Formula; Space group; Case; Theory; Remark; Result; observed
ordered Cd₀.₅Zn₀.₅Se₀.₅S₀.₅; R3m; -; HSE06+D3; -; computed Eg 2.29 eV; Cd0.5Zn0.5Se0.5S0.5 (wurtzite, P63mc): band gap = 2.45 eV (film, 300 K, optical transmission)
YNi₄P₂; P4₂/mnm; (211) surface plane; r²SCAN; on (211), with the saddle 0.30 eV below the gas; r2SCAN activation energy for NH₃ dissociation from the gas phase 0.00 eV; -
Sr₃Ir; Cmcm; -; vdW-DF-cx; -; net magnetization 0.00 μB/atom; -
ZrGa; Fm3̄m; -; r²SCAN; -; volume per atom 20.7 Å3/atom; ZrGa (I41/amd): volume = 19.20 Å³/atom (diffraction)
SrCu₂GeS₄; P3₂21; -; r2SCAN, without spin-orbit coupling, over all directions; -; electron band mass 0.66 m0; -
La₂Rh₃Bi₂; I2₁3; -; r²SCAN; -; volume per atom 24.7 Å3/atom; -
LiLa2TaO6; P21/c; -; HSE06; -; net magnetization 0.00 μB/atom; -
Ga₂AlAs₃; I4̄m2; -; the study of doping limits (r2SCAN+rVV10, against HSE06's band edges); -; "n-type doping limit below the conduction band minimum -0.09 eV; p-type pinning level E_pin − E_VBM -0.57 eV"; -
Mg₂Rh₃Sn; Cmmm; (010) surface plane; r²SCAN; -; surface energy σ 1.75 J/m^2; -
RhAsSe; P213; -; r²SCAN; -; net magnetization 0.00 μB/atom; -
LiAgMgI₄; I4̄; -; r²SCAN; -; E_f -0.99 eV/atom; -
Hf₄Al₃; P6/mmm; -; r2SCAN+rVV10; -; bulk modulus B0 124 GPa; -
La₈Sc₇CrO₂₄; P1̄; (023̄) surface plane; r²SCAN; -; surface energy σ 1.26 J/m^2; -
Ba₆Ca₇; R3̄m; -; PBEsol; -; mean formation energy of a set of vacancies 0.75 eV; -
CoAl₄; Imma; -; r²SCAN; -; "spin polarization of the current (negative for minority spin) 0.00 %; min. plasma freq. over all directions 3.33 eV; highest Drude plasma frequency along any direction 5.41 eV; ρλ product 17.2 10⁻¹⁶ Ω m²; ρλ figure of merit along the optimum axis 11.3 10⁻¹⁶ Ω m²; highest ρλ among the transport axes 28.1 10⁻¹⁶ Ω m²"; -
Bi12SnO20; I23; Ga on Sn's site; the study of a defect (r2SCAN, against HSE06's band edges, with one trapped carrier's self-interaction removed); -; "mid-gap defect formation energy in the most favourable chemical-potential limit -0.57 eV; mid-gap defect formation energy minimised over sites and allowed chemical potentials -0.57 eV"; -